Simulation summary

As measured, Nb (Im-3m) has a volume of 18.07 Å³/atom (diffraction). AM05 gives body-centered cubic niobium a volume per atom of 17.5 Å^3/atom.

PET-OMat-S (machine-learned potential) predicts that Ca2BiTaO6 (P4/mmm) (at 12 GPa) has a volume per atom of 14.0 Å^3/atom.

PET-MAD-S 1.6 (machine-learned potential) predicts that trigonal Al₂GaN₄Sc (P3m1, #156) (remark: without LO-TO splitting) has a top zone-centre optical mode of 804 cm⁻¹.

PBE+D4 gives monoclinic cuprous aluminum tetrachloride (P2/m, #10) (+1.2% [100] uniaxial strain) a ΔE vs. the undeformed cell of 0.210 meV per atom and a σ_uniaxial (tensile > 0) of 0.282 GPa.

r2SCAN+rVV10 gives Ta (Fm-3m) (remark: doubtful: the cell is unstable against strain in DFT) a stiffness matrix element C11 of 132.8 GPa, a stiffness matrix element C12 of 236.9 GPa and a stiffness matrix element C44 of 83.30 GPa.

WC gives HfSi (Cmmm) (on the lattice of TiSi) (remark: doubtful) a near-Fermi-level density of states (DOS, window half-width ≈ 0.2 eV) of 0.321 states/eV per atom.

DFT-PBEsol gives Co4GeSi (Pmn21) a magnetic moment of 0.20 μB/atom.

HSE06@PBE gives tetragonal CaHf₂O₆Pb (P4/mmm, #123) (under an applied pressure of 3 GPa) a calculated smallest valence-to-conduction band gap at the same k-point of 4.642 eV.

DFT-r2SCAN gives GeHfO4 (P21) an average electron effective mass of 0.71 mₑ.

SevenNet-0+D3(BJ) (machine-learned potential) predicts that rhombohedral LaO₆ScY₂ (R3, #146) has a Hill-averaged shear modulus GH of 51.98 GPa, an isotropic Young's modulus in the Voigt–Reuss–Hill (VRH) scheme of 138.7 GPa, a stiffness matrix element C11 of 235.2 GPa, a stiffness matrix element C12 of 130.4 GPa, a stiffness matrix element C13 of 96.18 GPa and a stiffness matrix element C33 of 168.1 GPa.

r2SCAN+rVV10 predicts that TiS2 (P-3m1) (remark: without LO-TO splitting) has a top zone-centre optical mode of 377 cm⁻¹.

DFT-PBEsol predicts that orthorhombic B₂FeMo (Pmc2₁, #26) (biaxially strained by +2% in the (100) plane) has a volume per atom of 9.4 Å^3/atom.

PET-OMat-S (machine-learned potential) gives rhombohedral AgCuNi₄Sn₂ (R3̄m, #166) (biaxially strained by -1.6% in the (0001) plane) a ΔE vs. the undeformed cell of 6.177 meV per atom and an average in-plane stress (tensile positive) of -4.467 GPa.

DFT-PBE gives monoclinic CdMg₂Se₄Zn (Pm, #6) (-2% [100] uniaxial strain) a frequency of the lowest Γ-point optical mode (negative values denote imaginary frequencies) of 40.69 cm⁻¹.

DFT (LDA) gives hexagonal ruthenium monosilicide (P6₃/mmc, #194) a near-Fermi-level density of states (DOS, window half-width ≈ 0.2 eV) of 0.543 states/eV per atom and an average electron speed at the Fermi level of 2.379 10⁵ m/s.

DFT-PBEsol predicts that monoclinic AlGa₅N₆ (Cm, #8) ((001) biaxial strain, ε∥ = +1.6%, ε⊥ = 0) has a ΔE vs. the undeformed cell of 7.573 meV per atom and an average in-plane stress (tensile positive) of 6.728 GPa.

In experiments on PbSnO3 (Fd-3m), the band gap is 2.8 eV (powder, UV-vis diffuse reflectance). PBE0 gives PbSnO3 (P4mm) a calculated smallest valence-to-conduction band gap at the same k-point of 4.870 eV.

DFT-PBE gives Cu2InAlS4 (P-3m1) (remark: without LO-TO splitting) a top zone-centre optical mode of 441 cm⁻¹.

DFT-PBEsol predicts that orthorhombic HfMo₂Si₂Zr (Pmc2₁, #26) (biaxially strained by -1.6% in the (001) plane) has a volume per atom of 16.0 Å^3/atom.

MEAM (force field) gives tetragonal Co₂Fe₃Ni₇ (P4̄m2, #115) ((001) biaxial strain, ε∥ = +2.4%, ε⊥ = 0) a ΔE vs. the undeformed cell of 16.11 meV per atom and an average in-plane stress (tensile positive) of 8.995 GPa.

DFT-PBEsol predicts that monoclinic AlGa₂Sb₃ (C2/m, #12) (biaxially strained by -1% in the (001) plane) has a volume per atom of 22.3 Å^3/atom.

optB88-vdW gives 1T-SSeSn a frequency of the lowest Γ-point optical mode (negative values denote imaginary frequencies) of 134.2 cm⁻¹.

PET-MAD-S 1.6 (machine-learned potential) predicts that rhombohedral Si₂TiV (R3̄m, #166) has a Hill-averaged shear modulus GH of 60.22 GPa, an isotropic Young's modulus in the Voigt–Reuss–Hill (VRH) scheme of 156.0 GPa, a stiffness matrix element C11 of 203.3 GPa, a stiffness matrix element C12 of 67.07 GPa, a stiffness matrix element C13 of 106.4 GPa and a stiffness matrix element C33 of 175.4 GPa.

r2SCAN+D3(BJ) gives cubic Ag₂GaLi (Fm3̄m, #225) (at the lattice parameters of LiAg₂Al) a near-Fermi-level density of states (DOS, window half-width ≈ 0.2 eV) of 0.252 states/eV per atom and an average electron speed at the Fermi level of 13.00 10⁵ m/s.